DFT results

Ta<sub>3</sub>B<sub>4</sub> (space group No. 71), Sr<sub>Ta</sub> (7-fold site), substituted fraction x = 1/15 | r2SCAN | substitution energy E<sub>sub</sub> 5.64 eV
CrSc<sub>2</sub>H<sub>6</sub> (space group No. 225), (111) face, 15.0 Å thick film | HSE06 | IP 3.54 eV
HgAg<sub>3</sub>Nb<sub>6</sub> (space group No. 38) | PBEsol | mean atomic volume 17.5 Å³ per atom
ordered Ba<sub>0.5</sub>Sr<sub>0.5</sub>Te (space group No. 166), V<sub>Te</sub><sup>0</sup>, periodic cell with 28 atoms | WC (remark: doubtful: a missing or small moment may come from starting with too little spin, or none) | calculated widest band gap in the vicinity of the Fermi level 1.739 eV
wurtz-stannite Cu<sub>2</sub>MgSiS<sub>4</sub>, As<sub>S</sub> (site 2 of 3), substituted fraction x = 1/16 | PBEsol | calculated widest band gap in the vicinity of the Fermi level 1.488 eV | calculated electronic gap between occupied and empty levels 0.000 eV; vs observed: undoped Cu2MgSiS4 (Pmn21): band gap 3.2 eV (powder, UV/Vis/NIR diffuse reflectance)
ordered Ga<sub>0.7</sub>Al<sub>0.3</sub> (space group No. 12), (100) face, 22.2 Å thick film | SOGGA (remark: doubtful: it includes the strain energy of another functional's geometry) | surface energy σ 0.95 J m-2
Ca<sub>3</sub>SiS (space group No. 74) | mTASK | reciprocal of the direction-averaged inverse hole effective mass 0.910 mₑ
CoFe<sub>4</sub>Si (space group No. 123), (101) face, 10.6 Å thick film | r2SCAN+rVV10 | density of states N(E) averaged over approximately E<sub>F</sub> ± 0.2 eV 0.496 states/eV per atom | spin polarization around the Fermi energy -27.86 % | largest local spin magnetic moment μ<sub>spin</sub> 3.130 μB
K<sub>2</sub>S<sub>3</sub> (space group No. 36) | r2SCAN | mean atomic volume 27.3 Å³ per atom; vs observed: volume 27.08 Å³/atom (diffraction)
Cs<sub>3</sub>HoY<sub>2</sub>Se<sub>6</sub> (space group No. 12) | HSE06 | largest local spin magnetic moment μ<sub>spin</sub> 3.943 μB
CoNiSi (space group Pnma), (110) surface, 8.8 Å film | HSE06 (remark: doubtful: it includes the strain energy of another functional's geometry) | surface energy σ 0.62 J m-2
Zr5TaC2N4 (space group P-6m2), neutral C vacancy, 48-atom cell, from the pure elements | PBEsol | defect formation enthalpy ΔH<sub>f</sub> 1.30 eV
TiSi2-type Al<sub>2</sub>Ru, In<sub>Al</sub>, substituted fraction x = 1/32 | SevenNet-l3i5+D3(BJ) (machine-learned potential) | substitution energy E<sub>sub</sub> 1.64 eV
NaLuRuH6 (space group F-43m), Y substituting for Lu, 1 in 4 | r2SCAN | lattice parameter a 6.913 angstrom | ⟨d<sub>NN</sub>⟩ (dopant site, 12-fold coordination) 2.475 angstrom | relative change in mean atomic volume 1.173 %
Cu<sub>2</sub>Pt<sub>3</sub>W (space group No. 123), (110) face, 5.9 Å thick film | MS-PBEl | density of states N(E) averaged over approximately E<sub>F</sub> ± 0.2 eV 0.729 states/eV per atom
Ta<sub>4</sub>HfC<sub>5</sub> (space group No. 87) | r2SCAN | density of states N(E) averaged over approximately E<sub>F</sub> ± 0.4 eV 0.280 states/eV per atom
CrV<sub>7</sub>C<sub>4</sub>O<sub>4</sub> (space group No. 8) | PBEsol | formation energy -1.20 eV atom⁻¹
Zn<sub>3</sub>Mg<sub>2</sub>Se<sub>2</sub>Te<sub>3</sub> (space group No. 160) | MACE-MPA-0+D3(BJ) (machine-learned potential) | Voigt–Reuss–Hill shear modulus 17.59 GPa | E<sub>VRH</sub> 47.14 GPa | elastic stiffness c11 76.19 GPa | elastic stiffness c12 36.43 GPa | elastic stiffness c13 31.65 GPa | elastic stiffness c33 90.94 GPa
ZrI<sub>2</sub>, atomically thin sheet | sX-LDA | calculated widest band gap in the vicinity of the Fermi level 0.536 eV | calculated electronic gap between occupied and empty levels 0.536 eV
GaAuMg<sub>2</sub>Sr (space group No. 107), (100) face, 6.6 Å thick film | r2SCAN | calculated energy gap 0.00 eV
CeCs<sub>2</sub>Cl<sub>6</sub> (space group No. 225), (111) face, 12.2 Å thick film | HSE06 | IP 7.96 eV
Sn<sub>3</sub>PdSr<sub>2</sub> (space group No. 69) | SevenNet-0 (machine-learned potential) | Voigt–Reuss–Hill shear modulus 10.03 GPa | E<sub>VRH</sub> 27.78 GPa | ν (Hill average) 0.385
BaBi3 (space group Pm-3m), (111) surface, 11.7 Å film | r2SCAN+rVV10 (remark: doubtful: it includes the strain energy of another functional's geometry) | surface energy σ 0.45 J m-2
Ga<sub>5</sub>InTeSe<sub>5</sub>, V<sub>Se</sub><sup>0</sup> (site 1 of 5) in a sheet, periodic cell with 36 atoms | LDA | calculated widest band gap in the vicinity of the Fermi level 0.675 eV | calculated electronic gap between occupied and empty levels 0.675 eV
VTiS<sub>3</sub> (space group No. 11) | PBEsol | bulk modulus K 87 GPa
NaKCsP (space group No. 164), (10-10) face, 9.0 Å thick film | HLE16 | IP 1.88 eV
Ti6N5 (space group C2/m), neutral N interstitial, 33-atom cell, N-rich | r2SCAN | defect formation enthalpy ΔH<sub>f</sub> -2.79 eV
NiTiSi (space group No. 189), (10-10) face, 10.5 Å thick film | r2SCAN | density of states N(E) averaged over approximately E<sub>F</sub> ± 0.2 eV 0.707 states/eV per atom
BiIn (space group No. 64), V<sub>In</sub><sup>0</sup>, periodic cell with 32 atoms | PBEsol | average outward movement of the atoms coordinating the defect site -0.088 angstrom | max. displacement of host atoms 0.219 angstrom
RhBr3 (space group C2/m), sheet, 2 layers | rVV10 | cleaving energy 0.32 J m-2
Al<sub>3</sub>Pd<sub>2</sub>Sc<sub>3</sub>Si (space group No. 189) | PBEsol | density of states N(E) averaged over approximately E<sub>F</sub> ± 0.2 eV 0.430 states/eV per atom | Voigt–Reuss–Hill shear modulus 59.19 GPa | E<sub>VRH</sub> 150.7 GPa | elastic stiffness c11 195.7 GPa | elastic stiffness c12 68.60 GPa | elastic stiffness c13 80.99 GPa
ordered Mn<sub>3</sub>Si<sub>0.25</sub>Ge<sub>0.75</sub> (space group No. 221) | r2SCAN+rVV10 (remark: doubtful: the cells may be in different spin or electronic states, so their differences needn't come from the stated change) | total magnetic moment per atom 1.79 μ_B/atom